Simulation summary

According to N12, Cs incorporated on the Ba sublattice in MgCa$_{2}$Ba [C2/m, No. 12] (1 in 8) (remark: doubtful: it includes the strain energy of another functional's geometry) has a substitution energy of 1.3 eV. According to r²SCAN+rVV10, the (11-20) surface of La2FePdO6 [R-3] (5.6 Å film) (remark: not the ground state; doubtful: it includes the strain energy of another functional's geometry) has a surface energy of 1.0 J/m2. At the vdW-DF-cx level, FeCo$_{2}$ [I4/mcm, No. 140] shows a net magnetic moment of 1.5 μB/atom. At the DFT-LDA level, Rh incorporated on the Pt sublattice in PtBa$_{4}$O$_{6}$ [R$\bar{3}$c, No. 167] (1 in 4) shows a net spin moment of the cell of 0.996 μB and a largest spin moment on one atom of 0.486 μB. At the HSE06 hybrid DFT level, Ga incorporated on the Cd sublattice (next to 3 S and 1 Se) in Cd$_{6}$S$_{4}$SeTe [P1, No. 1] (1 in 24) shows a substitution energy of 1.1 eV. At the DFT-LDA level, a neutral Te-on-Se antisite (next to 3 Zr) in TiZrSe$_{2}$Te$_{2}$ [P3m1, No. 156] (24-atom cell) shows a density of states within about 0.4 eV of the Fermi level of 0.442 states/eV per atom. According to AM05, Ag incorporated on the Nb sublattice (5-fold site) in Nb$_{5}$Ba$_{2}$O$_{9}$ [P4/mmm, No. 123] (1 in 10) has a density of states within about 0.4 eV of the Fermi level of 0.147 states/eV per atom. At the DFT (PBEsol) level, the (010) face of GaCuAu$_{4}$ [Cmmm, No. 65] (16.3 Å film) shows a work function of 5.0 eV. According to r²SCAN+D3(BJ), a freestanding sheet of Ti$_{2}$Hf$_{2}$Se$_{7}$Te [Pm, No. 6] (1 layer) has a mean distance to the nearest neighbour of 2.603 Å, a height between the outermost atoms of 3.458 Å, a lattice constant a of 3.674 Å and a lattice constant b of 12.78 Å. At the r²SCAN+SOC level, a neutral Mg-on-Ir antisite in InIr$_{2}$Mg [P4/mmm, No. 123] (32-atom cell, from the pure elements) (remark: doubtful: it includes the strain energy of another functional's geometry) shows a formation energy of 0.0 eV. According to PBEsol+DMFT, Ti substituting for Mn in Cu2InMnSe4 [I-42m] (1 in 4) has a largest lasting moment of a d shell in the paramagnet of 4.408 μB and a largest instantaneous moment of a d shell of 4.463 μB. According to optB88-vdW, Cu$_{5}$Pt$_{2}$Ge [Pbam, No. 55] has a density of states within about 0.4 eV of the Fermi level of 0.323 states/eV per atom. According to DFT (PBEsol), Mn incorporated on the Co sublattice in Co$_{2}$IrNb [P4/mmm, No. 123] (1 in 16) has a density of states within about 0.4 eV of the Fermi level of 0.883 states/eV per atom, a spin polarisation near the Fermi level of -0.78 %, a net spin moment of the cell of 1.103 μB and a largest spin moment on one atom of 1.621 μB. At the r²SCAN+D3(BJ) level, Mo$_{3}$Nb$_{2}$Se$_{10}$ [Cm, No. 8] shows a density of states within about 0.4 eV of the Fermi level of 0.280 states/eV per atom. According to r²SCAN+rVV10, the (110) face of V$_{2}$Ga$_{2}$O$_{7}$ [C2/m, No. 12] (14.6 Å film) has a largest spin moment on one atom of 1.289 μB. According to DFT (PBEsol), the (10$\bar{1}$0) face of Mn$_{6}$Ge$_{2}$P [P$\bar{6}$2m, No. 189] (16.4 Å film) has a net magnetic moment of 1.2 μB/atom. According to HSE06 hybrid DFT, the (311) face of α-chromium (11.5 Å film) has a density of states within about 0.2 eV of the Fermi level of 0.430 states/eV per atom. At the HISS level, Na incorporated on the Cs sublattice (10-fold site) in MnCs$_{3}$I$_{5}$ [I4/mcm, No. 140] (1 in 12) shows a computed widest gap near the Fermi level of 4.578 eV, a computed gap between filled and empty levels of 4.578 eV, a net spin moment of the cell of 20 μB and a largest spin moment on one atom of 4.664 μB. At the r2SCAN meta-GGA level, a (110)-oriented film of AlCo$_{2}$Mn (about 10 Å thick, with Si for the outermost Al) shows a density of states within about 0.2 eV of the Fermi level of 0.376 states/eV per atom, a spin polarisation near the Fermi level of 39.82 % and a largest spin moment on one atom of 3.633 μB. According to HSE06 hybrid DFT, a neutral Pb vacancy (site 2 of 4) in Pb7S5Se2 [P-1] (28-atom cell) has a computed widest gap near the Fermi level of 1.086 eV and a computed gap between filled and empty levels of 0.000 eV. At the DFT (PBEsol) level, the (001) face of InCo$_{2}$Y [Pmma, No. 51] (14.1 Å film) shows a density of states within about 0.2 eV of the Fermi level of 1.320 states/eV per atom, a spin polarisation near the Fermi level of -49.26 % and a largest spin moment on one atom of 1.304 μB. According to r2SCAN meta-GGA, Sr incorporated on the Ti sublattice (12-fold site) in Ti$_{5}$Se$_{4}$ [I4/m, No. 87] (1 in 15) has a substitution energy of 3.8 eV. According to r2SCAN meta-GGA, InAuAgBSe$_{4}$ [I$\bar{4}$, No. 82] has a volume of 23 Å³/atom. According to r2SCAN meta-GGA, vanadium incorporated on the Ga sublattice in hexagonal GaInO$_{3}$ [P6$_{3}$/mmc, No. 194] (1 in 6) has a net spin moment of the cell of 1.966 μB and a largest spin moment on one atom of 1.557 μB. At the HSEsol level, the (101) face of Bi$_{2}$Mn$_{2}$Ba [I4/mmm, No. 139] (4.3 Å film) (remark: not the ground state) shows a net magnetic moment of 2.0 μB/atom. At the HSE06 hybrid DFT level, the (001) face of zirconium titanate [P2$_{1}$, No. 4] (5.1 Å film) shows a computed smallest direct gap of 4.235 eV. Experimentally, bulk ZrTiO4 (alloy, Pbcn) has a band gap of 3.65 eV (diffuse reflectance at room temperature). At the HSE06 hybrid DFT level, the (11$\bar{2}$0) face of InAuSc [P$\bar{6}$m2, No. 187] (9.3 Å film) shows a density of states within about 0.2 eV of the Fermi level of 0.632 states/eV per atom. At the r2SCAN meta-GGA level, Bi substituting for Pb (site 1 of 3) in Pb4Sn4Se3Te5 [Cm] (1 in 8) shows a substitution energy of 1.3 eV. According to PBEsol+DMFT, V$_{2}$Ta$_{2}$Si$_{4}$As$_{3}$P [I4mm, No. 107] has a largest lasting moment of a d shell in the paramagnet of 0.096 μB, a largest instantaneous moment of a d shell of 1.794 μB and a mass enhancement of the quasiparticles of 1.104. At the r2SCAN meta-GGA level, the (11$\bar{2}$0) face of Ni$_{3}$PtFe$_{4}$ [R3m, No. 160] (3.8 Å film) shows a density of states within about 0.2 eV of the Fermi level of 0.723 states/eV per atom. According to HSE06 hybrid DFT, LiC2HO2 [P-1] has a computed band gap of 4.6 eV. According to HSE06 hybrid DFT, the (010) face of Mn$_{3}$NaO$_{6}$ [C2/m, No. 12] (8.4 Å film) has an ionization energy of 6.4 eV.